First-principles data

We ran DFT-LDA on the (11-20) surface of AgCrTe2 in R-3m (5.9 Å film) and found that its N(E) within ~0.2 eV of E_F is 0.323 states/eV per atom, its spin polarization ratio near the Fermi energy is 94.15 % and its largest local magnetic moment (spin contribution) is 3.792 μ_B.
We ran DFT (PBEsol) on PbY2Te4(001) in C2/m (13.6 Å film) and found that its mean nearest-neighbour distance is 3.003 Å, its z_max − z_min of the slab's atomic positions is 12.23 Å and its shortest interatomic distance is 2.964 Å.
When a neutral H interstitial defect (H_i) in Al5Ir in I4/mcm (24-atom cell, Ir-rich) is calculated with PET-MAD-S 1.6 (machine-learned potential), the formation energy is 0.31 eV.
We ran HSE06 hybrid DFT on a neutral Pd-on-Sn antisite in Pd13Sn2 in P-1 (30-atom cell, Pd-rich) (remark: doubtful: it includes the strain energy of another functional's geometry) and found that its formation energy is -0.05 eV.
We ran r2SCAN meta-GGA on AlPt2Ba2(10-10) in R-3m (7.5 Å film) and found that its N(E) within ~0.2 eV of E_F is 0.605 states/eV per atom.
When Nb3Se in Pm-3n is calculated with DFT (PBEsol), the V/N is 16.5 Å³ per atom.
We ran DFT (PBEsol) on Tl3AgH4 in Imm2 and found that its reflectivity R(λ = 589 nm) is 53.32 %, its 589 nm refractive index is 4.215, its extinction coefficient at 589 nm is 2.987, its 193 nm refractive index is 0.927 and its extinction coefficient at 193 nm is 1.770.
When Pb6Se5Te(010) in C2/m (13.1 Å film) is calculated with HISS, the VBM depth below vacuum is 5.15 eV.
We ran DFT (PBEsol) on MoWNb2C4 in P3m1 (remark: without LO-TO splitting) and found that its top zone-centre optical mode is 722 cm-1.
When Sn2BeMgAs4(100) in I-4 (5.8 Å film) is calculated with r2SCAN meta-GGA, the VBM depth below vacuum is 4.91 eV.
We ran HSE06 hybrid DFT on substitutional Ta on the Nb site (Ta_Nb) (site 1 of 2) in MoNb2ZrS8 in P3m1 (1 in 6) and found that its N(E) within ~0.4 eV of E_F is 0.192 states/eV per atom, its spin polarization ratio near the Fermi energy is -45.80 % and its largest local magnetic moment (spin contribution) is 0.653 μ_B.
When NbTaC2 in I41/amd is calculated with r2SCAN+SOC, the N(E) within ~0.2 eV of E_F is 0.332 states/eV per atom.
We ran r2SCAN meta-GGA on AlCu2LaMg in I-4m2 and found that its N(E) within ~0.4 eV of E_F is 0.717 states/eV per atom.
When P8Se11S in P1 is calculated with rev-vdW-DF2 (remark: doubtful: it relaxed to a cell whose proportions differ from the given one's by over 8%), the electron effective mass m* is 0.71 m_0.
We ran DFT (PBEsol) on the (001) face of vanadium (V) in Im-3m (5.9 Å film) and found that its N(E) within ~0.2 eV of E_F is 1.601 states/eV per atom, its spin polarization ratio near the Fermi energy is 45.98 % and its largest local magnetic moment (spin contribution) is 0.705 μ_B.
We ran DFT (PBEsol) on Mn substituting for Co in Ir3Co in Imm2 (1 in 9) and found that its N(E) within ~0.4 eV of E_F is 1.163 states/eV per atom, its spin polarization ratio near the Fermi energy is 2.67 %, its total magnetization of the cell is 19.91 μ_B and its largest local magnetic moment (spin contribution) is 2.123 μ_B.
When substitutional Ru on the Al site (Ru_Al) in rhombohedral LAO in R-3c (12.5% Ru) is calculated with DFT (PBEsol), the total magnetization of the cell is 1 μ_B and the largest local magnetic moment (spin contribution) is 0.609 μ_B.
When Rh6Ca2B in Fm-3m is calculated with r2SCAN meta-GGA, the N(E) within ~0.2 eV of E_F is 0.649 states/eV per atom.
When Ir2YO6(11-20) in P-31m (5.2 Å film) is calculated with HSE06 hybrid DFT (remark: not the ground state), the calculated bandgap energy is 0.81 eV.
When orthorhombic perovskite yttrium indium oxide(001) (5.5 Å film) is calculated with DFT-LDA (remark: doubtful: it includes the strain energy of another functional's geometry), the γ_surf is 1.53 J m-2.
We ran r2SCAN meta-GGA on Ga2Pt4Ca3(110) in C2/m (7.8 Å film) and found that its calculated bandgap energy is 0.00 eV.
Experiment gives Ga2SeTe2 (defect zincblende, vacancies without long-range order, F-43m) a band gap of 1.27 eV (optical transmission and reflectance). When Ga2SeTe2 in Cc is calculated with HISS, the calculated direct gap E_g,dir is 2.326 eV and the hole effective mass (harmonic mean over directions) is 0.392 m_0.
When GaCuGe in F-43m is calculated with HSE06 hybrid DFT (remark: doubtful), the N(E) within ~0.4 eV of E_F is 0.297 states/eV per atom.
When Al6CuNi2Rh3 in C2/m is calculated with MACE-MPA-0 (machine-learned potential), the ΔE_f is -0.80 eV atom⁻¹.
When CrGeO4(110) in I41md (4.4 Å film) is calculated with PBEsol+DMFT, the largest paramagnetic-state d-shell local moment at long times is 1.965 μ_B and the largest instantaneous d-electron local moment is 2.333 μ_B.
We ran HSE06 hybrid DFT on substitutional Nb on the Co site (Nb_Co) (6-fold site) in Co7Hf4Ge6 in Im-3m (1 in 14) and found that its substitution energy E_sub is -0.34 eV.
We ran SevenNet-0 (machine-learned potential) on GaIn2N3(10-10) in P-3m1 (11.1 Å film) and found that its γ_surf is 1.00 J m-2.
We ran OFR2 on substitutional I on the S site (I_S) in In5Te2Se2S in R3m (1 in 4) and found that its N(E) within ~0.4 eV of E_F is 0.378 states/eV per atom.
When Al5Co2Ti4 in P2/m is calculated with HSE06 hybrid DFT, the V/N is 15.1 Å³ per atom.
When substitutional Ti on the Cr site (Ti_Cr) (site 2 of 2) in chromium aluminum carbide (Cr2AlC) in R3m (1 in 14) is calculated with r2SCAN meta-GGA, the unit-cell parameter a is 2.834 Å, the unit cell dimension c is 19.13 Å, the average bond length at the dopant site (3 nearest neighbors) is 2.056 Å and the per-atom volume change ΔV/V_0 is 1.576 %.
When a neutral Pt monovacancy (V_Pt) (12-fold site) in Ni3Pt4CoSi4 in Pm (24-atom cell) is calculated with OFR2, the N(E) within ~0.4 eV of E_F is 0.327 states/eV per atom.
We ran AM05 on Ru3Sr2O8(110) in C2/m (5.4 Å film) and found that its N(E) within ~0.2 eV of E_F is 0.733 states/eV per atom, its spin polarization ratio near the Fermi energy is -1.84 % and its largest local magnetic moment (spin contribution) is 0.574 μ_B.